DFT results

DFT-r2SCAN predicts that PbMg8Si7F48 (space group No. 1) has a density of 3.52 g/cm³, an energy above competing phases of 56 meV/atom and a cohesive energy of 4.85 eV/atom.
r2SCAN+rVV10 gives CaBeSi2S6 (space group P4/nbm) a density of 2.34 g/cm³, an energy above competing phases of 29 meV/atom and a cohesive energy of 4.60 eV/atom.
r2SCAN+D4 predicts that LiH2AsO4 (space group No. 12) has a volume of 8.4 Å³ per atom. As measured, LiH2AsO4 (Pna21) has a volume of 11.31 Å³/atom (diffraction).
DFT-r2SCAN gives K5NaLiAl3Ge2O12 (space group No. 1) a hole self-trapping energy of 1.18 eV and a depth of the self-trapped hole's level of 2.46 eV.
r2SCAN+rVV10 gives (NH4)3NaSn4F12 (space group No. 1) a depth of the self-trapped hole's level of 3.05 eV and a hole self-trapping energy of 1.42 eV.
DFT-r2SCAN predicts that the (10-12) face of Ba2HfTaO6 (space group No. 194) (remark: may be polar) has a surface energy of 1.32 J/m².
DFT-r2SCAN predicts that the (111) surface of CuZn3Zr4N8 (space group Cm) has a surface energy of 1.33 J/m².
BEEF-vdW, on RPBE's structures predicts that the (0001) surface of LiHf2ZrSe6 (space group P-31m) (slab: large) has an adsorption energy of O by BEEF-vdW of -0.24 eV.
DFT-r2SCAN gives sulvanite Cu3NbS4 (space group P-43m) a density of 4.15 g/cm³, an energy above competing phases of -60 meV/atom and a cohesive energy of 4.45 eV/atom.
HSE06+D3 gives CuHgTeBr (space group No. 51) a calculated band gap of 1.97 eV.
r2SCAN+rVV10 predicts that RbSc7Ta2B16O2 (space group P2/m) has a formation energy of -1.22 eV per atom.
DFT-r2SCAN gives Sr8Ca7PdO16 (space group No. 63) a volume of 15.5 Å³ per atom.
DFT-r2SCAN gives Mg2Cu3Ga (space group No. 213) a density of 5.89 g/cm³, an energy above competing phases of -59 meV/atom, a cohesive energy of 3.22 eV/atom and a states at Fermi level of 0.27 per eV per atom.
r2SCAN+rVV10 gives MgFeRu3Os2Al2Si7 (space group No. 2) a calculated band gap of 0.34 eV.
r2SCAN+rVV10 gives LaPtN (space group I4/mmm) a shear modulus of 39 GPa and a Young's modulus of 106 GPa.
the study of a defect (r2SCAN, against HSE06's band edges) predicts that Zr on Nb's site in LiCu5Nb2S8 (space group I-4m2) has a defect's formation energy in mid-gap, under the growth that favours it of 1.56 eV.